We ran GGA-PBEsol on Ga4As3Sb (Pmm2) and found that its bulk modulus is 63 GPa.
When Rh2O3(II)-type aluminum oxide is calculated with GGA-PBEsol, the density is 4.044 g/cm³, the mean distance to the nearest neighbour is 1.865 Å, the lattice constant a is 7.030 Å, the lattice constant b is 4.813 Å, the lattice constant c is 4.949 Å and the mean distance from the Al site to its 6 nearest neighbours is 1.930 Å. As measured, Al2O3 (R-3c) has a density of 3.98 g/cm³ (ceramic, sintered).
We ran Tersoff (force field) on C2Si3 (Cm) (-1.2% uniaxial deformation along [100]) and found that its energy relative to the unstrained cell is 2.583 meV/atom and its uniaxial stress, positive in tension is -5.759 GPa.
We ran DFT-LDA on SiSn (P63mc) and found that its bulk modulus is 66 GPa.
We ran MACE-MPA-0+D3(BJ) (machine-learned potential) on Nb2LiAgO6 (R3) and found that its volume is 11.8 Å³ per atom.
We ran GGA-PBE on alpha-Ti3Au (Pm-3m) and found that its bulk modulus is 134 GPa.
When Sn3Si7 (R3m) (-0.8% biaxial strain parallel to (0001)) is calculated with PET-OMat-S (machine-learned potential), the energy relative to the unstrained cell is 1.368 meV/atom and the mean in-plane stress, positive in tension is -1.142 GPa.
We ran GGA-PBE on NbWO4 (Cmmm) (at 4 GPa) and found that its lattice constant a is 6.991 Å, its lattice constant b is 7.053 Å, its lattice constant c is 2.776 Å, its density is 8.267 g/cm³, its mean distance to the nearest neighbour is 1.994 Å and its shortest distance from W to its first shell of neighbours is 1.959 Å.
When Al2GaInSb4 (P-4m2) is calculated with PBE0@PBE, the calculated band gap is 1.61 eV.
We ran HSE06@PBE on InF3 (Pm-3m) and found that its calculated band gap is 5.76 eV. In the lab, InF3 (R-3c) shows a band gap of 8.2 eV.
We ran GGA-PBE on In3Al2P5 (R3m) (+2.4% biaxial strain in the (0001) plane) and found that its mean electron effective mass is 0.09 electron masses.
We ran AM05 on LuYO3 (P3m1) and found that its hole mass (harmonic mean over directions) is 0.828 m_e.
When VRuO4 (Cmmm) is calculated with GGA-PBEsol, the density of states within about 0.2 eV of the Fermi level is 0.628 states/eV per atom.
When Ta2AlC3 (Cmcm) is calculated with PET-OMat-S (machine-learned potential), the formation energy is -0.32 eV per atom.
We ran GGA-PBEsol on Ruddlesden–Popper Ti2Sr3O7 (I4/mmm) and found that its lattice constant a is 3.890 Å, its lattice constant c is 20.25 Å, its density is 5.099 g/cm³ and its mean distance to the nearest neighbour is 2.103 Å. In experiments on it, a = 3.902, c = 20.371 Å (powder, X-ray diffraction).
When AlGa3Sb4 (Amm2) (+2% uniaxial deformation along [010]) is calculated with PBE0@PBE, the calculated band gap is 1.43 eV.
When ReV3 (P4/mmm) is calculated with r²SCAN, the formation energy is -0.30 eV per atom.
When 3R-copper indium oxide (-0.8% biaxial strain parallel to (11-20)) is calculated with GGA-PBEsol, the lattice constant c is 17.17 Å, the density is 6.429 g/cm³, the mean distance to the nearest neighbour is 1.904 Å, the shortest distance from In to its first shell of neighbours is 2.171 Å, the longest distance from In to its first shell of neighbours is 2.184 Å and the strain normal to the (11-20) plane is 0.852 %. In the lab, unstrained CuInO2 (delafossite, R-3m) shows a = 3.292, c = 17.388 Å.
When tetragonal perovskite PTO is calculated with GGA-PBEsol, the volume is 12.6 Å³ per atom. In the lab, PbTiO3 (P4mm) shows a volume of 12.63 Å³/atom (diffraction).
When HZO (HfZrO4) (Cmmm) is calculated with GGA-PBE, the density is 7.166 g/cm³, the mean distance to the nearest neighbour is 2.100 Å, the lattice constant a is 6.896 Å, the lattice constant b is 6.911 Å, the lattice constant c is 3.245 Å and the mean distance from the Zr site to its 6 nearest neighbours is 2.115 Å.
When Co3Fe (Cmmm) (-1.2% biaxial strain parallel to (001)) is calculated with revTPSS, the net magnetic moment is 1.86 μB per atom.
When BaFe2ZrO6 (P4/mmm) is calculated with rigid-ion Morse (force field), the lowest optical phonon at the zone centre (negative if imaginary) is -184.5 cm⁻¹.
When beta-mercury sulfide is calculated with DFT-LDA, the volume is 24.7 Å³ per atom. In experiments on HgS (F-43m), the volume is 25.05 Å³/atom (diffraction).
When SnPbBa2O6 (P4/mmm) is calculated with MACE-MPA-0 (machine-learned potential), the lowest optical phonon at the zone centre (negative if imaginary) is -69.35 cm⁻¹.
We ran GGA-PBEsol on Ni6CoMn (P4/mmm) (-0.8% biaxial strain parallel to (001)) and found that its net magnetic moment is 1.07 μB per atom.
We ran PET-OMAD-S (machine-learned potential) on Zr3Si3P8 (P-6) and found that its elastic constant C11 is 112.6 GPa, its elastic constant C12 is 117.0 GPa, its elastic constant C13 is 38.37 GPa, its elastic constant C33 is 41.31 GPa and its elastic constant C44 is -1.07 GPa.
When NiCoGe2 (Pmc2_1) (+1.5% biaxial strain parallel to (100)) is calculated with GGA-PBE, the volume is 13.6 Å³ per atom.
We ran SevenNet-0 (machine-learned potential) on Ag5In3 (Pm) and found that its formation energy is -0.03 eV per atom.
We ran MACE-MPA-0 (machine-learned potential) on Co2LaBaO6 (P4/mmm) and found that its volume is 12.3 Å³ per atom.
We ran GGA-PBEsol on In2Ga2AlN5 (Imm2) (-1% biaxial strain in the (001) plane) and found that its volume is 12.6 Å³ per atom.
When PbLa2SnO6 (R3) is calculated with GGA-PBE (remark: doubtful), the mean electron effective mass is 1.54 electron masses.
When Ga3SeS2 (C2/m) (-0.8% biaxial strain parallel to (010)) is calculated with PBE+D3(BJ), the lattice constant a is 18.84 Å, the lattice constant b is 3.675 Å, the lattice constant c is 8.003 Å, the density is 4.369 g/cm³, the mean distance to the nearest neighbour is 2.362 Å and the shortest distance from S to its first shell of neighbours is 2.338 Å.